With DFT-PBE, we obtain for TaNbCo6 (space group P4/mmm, No. 123) a cell length a of 3.632 Å and a c of 7.264 Å. Calculations on NbMo5 (space group Cmmm, No. 65) with DFT (LDA) yield a cell length a of 3.131 Å, a b-axis lattice constant of 13.29 Å, a c of 4.426 Å, a mass density of 10.32 g cm⁻³, an average distance from each atom to its closest neighbor of 2.690 Å and a min. internuclear distance of 2.658 Å. Calculations on HfTiSi2 (space group Pmc21, No. 26) with DFT-PBE yield a cell length a of 3.719 Å, a b-axis lattice constant of 5.143 Å and a c of 6.748 Å. Calculations on rutile-type CrO2 with DFT-PBEsol yield a cell length a of 4.394 Å and a c of 2.890 Å. Experiment gives CrO2 (P42/mnm) a = 4.422, c = 2.918 Å (rutile, single crystal, 298 K, X-ray diffraction). Calculations on Fe substituting for Li in LiTi2O4 (space group I41/amd) (1 in 4) with DFT-PBE yield a cell length a of 5.989 Å, a c of 8.484 Å, an avg. dopant–NN distance (4 neighbors) of 1.995 Å and a relative variation of the volume per atom of 0.878 %. With DFT-PBE, we obtain for B substituting for Si (site 1 of 2) in Ge3Si (space group P3m1) (1 in 8) a cell length a of 3.971 Å, a c of 13.08 Å, an avg. dopant–NN distance (4 neighbors) of 2.183 Å and a relative variation of the volume per atom of -2.659 %. With DFT-PBEsol, we obtain for Mg substituting for In (Mg_In) in antiperovskite Ti3InC (space group Pm-3m, No. 221) (25% Mg) a cell length a of 4.203 Å, an avg. dopant–NN distance (12 neighbors) of 2.976 Å and a relative variation of the volume per atom of 0.246 %. Calculations on LiNbO3 (space group C2/c, No. 15) with DFT-r2SCAN yield a cell length a of 5.593 Å, a b-axis lattice constant of 8.766 Å, a c of 9.817 Å, a mass density of 4.088 g cm⁻³, an average distance from each atom to its closest neighbor of 1.937 Å and a conventional unit cell angle β of 93.41 deg. Experiment gives LiNbO3 (R3c) a density of 4644 kg/m³ (single crystal, 277 K). Calculations on N substituting for O (1-fold site) in tetragonal PbTiO3 (space group P4mm) (under +0.5% of biaxial strain in the (001) plane, 16.7% N) with DFT-PBE yield a cell length a of 3.861 Å, a c of 4.611 Å, an average nearest-neighbor distance at the doped site of 1.862 Å and a relative variation of the volume per atom of -2.367 %. Calculations on Hf2S (space group P63/mmc, No. 194) with DFT-PBE yield a cell length a of 3.381 Å and a c of 11.80 Å. Experiment gives it a = 3.374, c = 11.788 Å (hexagonal). Calculations on Cl substituting for O (Cl_O) in ZnO (1 in 18) with DFT-PBEsol yield a cell length a of 3.272 Å, a c of 5.308 Å, an avg. dopant–NN distance (4 neighbors) of 2.387 Å and a relative variation of the volume per atom of 3.739 %. Calculations on Mo4GaSe8 (space group F-43m) with DFT-PBEsol yield a cell length a of 10.12 Å, a mass density of 6.957 g cm⁻³, an average distance from each atom to its closest neighbor of 2.438 Å and a min. internuclear distance of 2.411 Å. As measured, it has a = 10.175 Å (diffraction). With DFT-r2SCAN, we obtain for vanadium substituting for Ta in TaNbO5 (space group P2/m, No. 10) (1 in 4) a cell length a of 3.833 Å, a b-axis lattice constant of 7.590 Å, a c of 6.828 Å, an avg. dopant–NN distance (6 neighbors) of 1.958 Å and a relative variation of the volume per atom of -1.820 %. Calculations on HfSnO4 (space group P-4m2, No. 115) with DFT-PBEsol yield a cell length a of 3.558 Å, a c of 5.298 Å, a mass density of 8.940 g cm⁻³, an average distance from each atom to its closest neighbor of 2.038 Å and a mean nearest-neighbour (NN) distance of tin for a coordination number of 4 of 2.047 Å. With DFT-PBEsol, we obtain for Eu substituting for In (Eu_In) in InGaN2 (space group P-4m2, No. 115) (under -0.5% of biaxial strain in the (001) plane (on the ordered crystal's own axes), 25% Eu) a cell length a of 3.320 Å, a c of 4.928 Å, an avg. dopant–NN distance (4 neighbors) of 2.222 Å and a relative variation of the volume per atom of 2.446 %. With DFT-PBEsol, we obtain for Ga substituting for Zn (site 3 of 3) in Mg2CdZn3O6 (space group Cm) (11.1% Ga) a cell length a of 12.05 Å, a b-axis lattice constant of 3.304 Å, a c of 7.830 Å, an avg. dopant–NN distance (4 neighbors) of 1.887 Å and a relative variation of the volume per atom of 0.505 %. With DFT-PBE, we obtain for Ag4Br3Cl (space group Pm-3m, No. 221) a cell length a of 5.786 Å. With DFT-PBE, we obtain for InAlPSb (space group R3m, No. 160) a cell length a of 4.314 Å, a c of 21.00 Å, a mass density of 4.334 g cm⁻³, an average distance from each atom to its closest neighbor of 2.510 Å and a mean nearest-neighbour (NN) distance of phosphorus for a coordination number of 4 of 2.562 Å. With DFT-PBEsol, we obtain for N substituting for Se (N_Se) in Cd2ZnSeTe2 (space group P3m1, No. 156) (1 in 4) a cell length a of 4.290 Å, a c of 10.75 Å, an avg. dopant–NN distance (4 neighbors) of 2.171 Å and a relative variation of the volume per atom of -5.240 %. Calculations on Sn substituting for Bi (Sn_Bi) (site 2 of 2) in Pb2Bi2Te5 (space group Cm, No. 8) (1 in 8) with DFT-PBEsol yield a cell length a of 14.02 Å, a b-axis lattice constant of 6.313 Å, a c of 9.892 Å, an avg. dopant–NN distance (6 neighbors) of 3.109 Å and a relative variation of the volume per atom of -0.966 %. With DFT-PBEsol, we obtain for Zr2CSe (space group R-3m, No. 166) a cell length a of 3.453 Å and a c of 18.78 Å. Calculations on VSn4S10 (space group C2/m, No. 12) with PBE+D3(BJ) yield a cell length a of 21.98 Å, a b-axis lattice constant of 3.593 Å, a c of 8.554 Å, a mass density of 4.349 g cm⁻³, a conventional unit cell angle β of 106.9 deg and a mean interlayer spacing ⟨d⟩ of 5.705 Å. With DFT-PBEsol, we obtain for N substituting for O (N_O) (6-fold site) in Na3BiO4 (space group Cmmm, No. 65) (under -0.8% of biaxial strain in the (001) plane (on the ordered crystal's own axes), 12.5% N) a cell length a of 6.659 Å, a b-axis lattice constant of 9.331 Å, a c of 3.336 Å, an avg. dopant–NN distance (6 neighbors) of 2.377 Å and a relative variation of the volume per atom of 0.462 %. Calculations on Mn substituting for W (Mn_W) (site 4 of 4) in W4Ni3 (space group Fmm2, No. 42) (25% Mn) with DFT-PBE yield a cell length a of 3.768 Å, a b-axis lattice constant of 3.769 Å, a c of 26.35 Å, an avg. dopant–NN distance (12 neighbors) of 2.652 Å and a relative variation of the volume per atom of -4.335 %.